formula  symmetry  case  experiment  functional  remark  result
Sr3Cu4As4  P-3m1, #164  gap: HSE06, wavelength: 248, period: 100, width: 30, height: 150  -  an index that was given by hand  with an index that was given by hand  ER of the wire-grid polarizer (WGP) at 248 nm 24.2 dB; wire-grid polarizer transmittance at 248 nm 45 %; film RI at 248 nm 1.73; k (film, λ = 248 nm) 2.06
Li2MgF4  P4122  -  -  r²SCAN+rVV10  -  formation enthalpy -3.47 eV/atom
Er4Ni3Ir  Pmm2, #25  -  -  phonons alone in r²SCAN, at 300 K  -  electron mean free path λ at 300 K (r2SCAN) 5.1 nm
HoY7O12(010) slab  I212121, #24  -  -  DFT (r2SCAN)  -  E_surf 2.39 J/m2
CsAcNb2O7  P4/mmm, #123  -  -  DD-r²SCANH with spin-orbit coupling  -  computed energy gap 4.03 eV
La2MgTiO6  P21/c, #14  -  -  r²SCAN+rVV10  -  formation enthalpy -3.63 eV/atom
SrGa5  P6/mmm, #191  -  -  r²SCAN with the coupling to phonons  -  γ (r2SCAN) 13.97 mJ/(mol K²)
BaLa4Ti4O15  P3c1, #158  -  -  DFT (r2SCAN)  -  formation enthalpy -3.60 eV/atom
HgBeTe2  I-42d, #122  -  -  HSEsol  -  atomic volume 27.1 A^3/atom
HgGa4Sb4Te  R3m  -  -  DFT (r2SCAN)  -  incompressibility 50 GPa
Mg2GaSbN4  Pmn21  -  -  DD-r²SCANH with spin-orbit coupling  -  energy by which the lowest direct gap exceeds the band gap with the DD-r2SCANH functional 0.00 eV
Cd4BeTe5  I-4, #82  -  -  AMSET without the carriers' screening of phonons (r²SCAN's bands fitted to HSE06's, with spin-orbit coupling)  -  Seebeck coefficient calculated with AMSET at 900 K and an electron concentration of 10¹⁹ cm⁻³ -188 uV/K; electron POP scattering rate at 900 K (undoped crystal) 96.1 per ps; Fröhlich scattering fraction for electrons in the impurity-free crystal at 900 K 93 %
Fe5GaGe2  I4/mmm  -  -  r²SCAN, at 300 K with vibrations  -  equilibrium volume at 300 K (r2SCAN + phonons) 13.03 A^3/atom
CaGe3  I4/mmm, #139  -  superconducting temperature = 6.8 K (on a sample synthesised at high pressure)  isotropic Eliashberg theory in r²SCAN  -  Tc (isotropic Migdal–Eliashberg) 7.0 K
ordered Mg0.2Cd0.8Se  I-4, #82  -  -  r²SCAN+rVV10  -  r2SCAN Boltzmann-transport lattice thermal conductivity κl along the best-conducting direction at 300 K 4.50 W m⁻¹ K⁻¹; increase in lattice thermal conductivity on isotopic purification at 300 K (dispersion-corrected r2SCAN) 1.13 %
In2GeSe  I-42d  -  -  r²SCAN+rVV10  -  crystal density 5.42 g/cm³; ΔE vs. competing phases 15 meV atom⁻¹; cohesive energy of the solid 3.33 eV/atom
Ba3Tl4Pb7  C2/m, #12  -  -  DFT (r2SCAN)  -  magnetization M 0.00 μB/atom
LiCd2InSe4  Pmn21, #31  -  -  DFT (r2SCAN)  -  formation enthalpy -0.91 eV/atom
orthorhombic Sr2Ge  Pnma  -  -  G0W0 from r²SCAN, with spin-orbit coupling where it matters, averaged at 300 K, over all directions  -  ⟨mh*⟩ (G₀W₀) 0.55 m₀
V5O12  P21/c, #14  -  -  r²SCAN+U  -  formation enthalpy -2.30 eV/atom
Ba2Ag2Sn(110) slab  C2/c, #15  -  -  r²SCAN+rVV10  -  work function φ 1.89 eV
orthorhombic CaHfO3  Pnma, #62  gap: HSE06, wavelength: 589, thickness: 500  -  DFT (r2SCAN)  -  computed EP at the smallest direct gap 0.59 eV
Na2PdO2  Immm, #71  -  -  AMSET without the carriers' screening of phonons (r²SCAN's bands fitted to HSE06's, with spin-orbit coupling)  -  μh (AMSET, 600 K) 1 cm2/V·s; maximum p-type power factor at 600 K from AMSET 5.6 μW/(cm K²); AMSET thermopower at 600 K for 10¹⁹ cm⁻³ hole doping 606 uV/K; peak p-type ZT at 600 K with an assumed lattice thermal conductivity 0.30; second-best-axis μp at 600 K computed with AMSET 0.0 cm2/V·s; polar optical phonon scattering rate of holes in the pure crystal at 600 K 625.4 per ps
B2 NiAl  Pm-3m, #221  -  linear thermal expansion coefficient = 14.8 10⁻⁶/K (mean up to 800 C)  DFT (r2SCAN)  -  absolute ratio of negative- to positive-Grüneisen mode contributions to thermal expansion at 300 K, calculated with r²SCAN 0.00 %; mean linear thermal expansion coefficient at 300 K within the full quasi-harmonic approximation (r2SCAN) 12.0 ppm/°C; mean linear CTE mismatch with 21 × 10⁻⁶/K at 300 K (r2SCAN) 9.6 ppm/°C
α-Zr2O(PO4)2  C2/m  -  -  DFT (r2SCAN)  -  shear modulus μ 50 GPa; E 125 GPa
NaNiIO6  P312  -  -  r²SCAN+U  -  4-phonon to total scattering rate ratio τ_4ph⁻¹/τ_tot⁻¹ for heat-carrying modes (phonon BTE, r2SCAN+U, 300 K) 10.8 %
Mg4FeO5  C2/m, #12  -  -  r²SCAN+U  -  shear modulus μ 93 GPa; E 233 GPa
AlGeO3  P-31m, #162  -  -  a fit to the RPA's screening (on r²SCAN's bands)  -  range-separation parameter 1.38 Å⁻¹
LiBaScS3  Cmcm, #63  -  -  hybrid DFT (HSE06)  -  maximum phonon frequency ω_max at Γ (HSE06, no NAC) 469 1/cm; HSE06-calculated scattering efficiency S of the strongest Raman band in the 150–450 cm⁻¹ region 155.2 10⁻⁹ per cm and steradian; sum of HSE06 scattering efficiencies of all Raman peaks from 150 to 450 cm⁻¹ excluding longitudinal optical phonons 401.4 10⁻⁹ per cm and steradian; fraction of the full spectrum's integrated Raman intensity due to the strongest line from 150 to 450 cm⁻¹, calculated with HSE06 32 %; Raman shift of the strongest line from 150 to 450 cm⁻¹ calculated with HSE06 164 1/cm
Ba2TiS4  Pnma, #62  -  -  r²SCAN+rVV10  -  magnetization M 0.00 μB/atom
Na17Fe5O16  Cm, #8  -  -  r²SCAN+U  the magnetic order is undecided  largest site-resolved magnetic moment 3.67 μ_B; saturation magnetization 0.11 T; energy gain of the FM state over the most stable alternative spin configuration -122 meV per magnetic atom
Rb2Ti4O9  C2/m  -  -  r²SCANh  -  total (electronic + ionic) dielectric constant 17.8